Task: estimate the a learned potential, harmonic, on a structure that the potential relaxed and DFT didn't result for PbF3 (R-3, rhombohedral).
Answer: lowest zone-center optical phonon frequency (MLIP, imaginary shown as negative) -48 1/cm, ω_max(Γ) (MLIP, no LO-TO splitting) 557 1/cm, lowest cell-doubling zone-boundary phonon frequency (MLIP, imaginary modes shown as negative) -37 1/cm, MLIP minimum phonon frequency ω_min (negative if imaginary, otherwise 0) -48 1/cm and MLIP maximum phonon frequency 566 1/cm

Q: What does r2SCAN+rVV10 give for Ba2N2Cl (C2/c)?
A: The volume per atom is 23.1 Å³/atom.

Q: What does r2SCAN+rVV10 give for NaSr4TlN2 (R-3m)?
A: The formation energy per atom is -0.58 eV per atom.

Q: What does r²SCAN give for MgAuGe (F-43m, cubic)?
A: The smallest eigenvalue of the plasma frequency tensor is 6.53 eV, the solar absorptance αs (flat surface) is 38 %, the −ε′/ε″ (633 nm) is 1.15, the reflectance (633 nm) is 65 %, the light transmittance τv of a layer of thickness 10 nm under daylight illumination is 64 % and the difference in reflectivity between polarization directions at a wavelength of 633 nm is 0 points.

Q: What does r2SCAN+rVV10, from the optical spectrum give for CsScF3 (P63/mmc, hexagonal)?
A: The Drude plasma frequency is 2.70 eV.

Q: What does HSE06 give for ZnWO4 (P2/c)?
A: The volume per atom is 11.1 Å³/atom.
As measured, ZnWO4 (P2/c) has a volume of 11.03 Å³/atom (diffraction).

Task: estimate the r²SCAN result for Pb2MoO5 (C2/m, monoclinic).
Answer: average electron effective mass 1.09 m₀

Q: What does r2SCAN+D4 give for ArTiH2Se4 (Pmn21, orthorhombic)?
A: The total magnetic moment per atom is 0.00 Bohr magnetons per atom.

Task: estimate the r2SCAN+rVV10 result for ScNiAs (Pnma, orthorhombic).
Answer: calculated density 6.59 g/cm^3, E_compound − E_competing phases -35 meV/atom, E_coh 5.17 eV per atom and D(EF) 0.05 per eV per atom

Task: estimate the r²SCAN result for Nd3Si2C2 (Cmmm).
Answer: calculated density 5.78 g/cm^3, E_compound − E_competing phases 36 meV/atom and D(EF) 0.50 per eV per atom

Q: What does r2SCAN+D4 give for Bi2Ga2Se5 (P-3m1, trigonal)?
A: The volume per atom is 27.4 Å³/atom.

Task: estimate the r²SCAN result for anti-NiAs-type MoH.
Answer: ω_log 23.8 meV, intrinsic London penetration depth calculated with r²SCAN 50 nm, intrinsic coherence length ξ0 from r²SCAN 132 nm, relative spread of the superconducting gap Δk across the Fermi surface in r2SCAN 30 % and λ⟨ω²⟩ (r2SCAN) 915 meV²

Q: What does r2SCAN+rVV10 give for Ba2NH (R-3m, rhombohedral)?
A: The lowest optical phonon frequency at Γ is 31 1/cm and the highest Γ-point phonon frequency including LO–TO splitting is 841 1/cm.

Q: What does r2SCAN, from the optical spectrum give for CaMg4Pd (Cmcm, orthorhombic)?
A: The Drude plasma frequency is 5.15 eV.

Q: What does r²SCAN give for V3MoP4 (P-6m2, hexagonal)?
A: The ħω_p (r²SCAN) is 3.10 eV, the r2SCAN resistivity of a square wire of width 8 nm at room temperature is 23.7 uOhm cm, the Ziman resistivity ρe-ph at T = 77 K (r²SCAN) is 1.54 uOhm cm, the resistivity anisotropy ρ_max/ρ_min (r2SCAN) is 1.73 and the ρph(300 K) along the best-conducting direction (r2SCAN) is 16.10 uOhm cm.

Task: estimate the r²SCAN result for IrZn2 (Cmcm, orthorhombic).
Answer: total magnetic moment per atom 0.00 Bohr magnetons per atom